First-principles data

crystal  space group  functional  remark  net magnetic moment μ [μ_B/atom]  lab value
MnCo5  P-3m1  r2SCAN  -  2.14  -
CdVO3  Pnma  r2SCAN+rVV10  the magnetic order is undecided  0.20  net moment = 0.2 μB/atom (roughly, at 2 K, by SQUID magnetometry, on a polycrystal)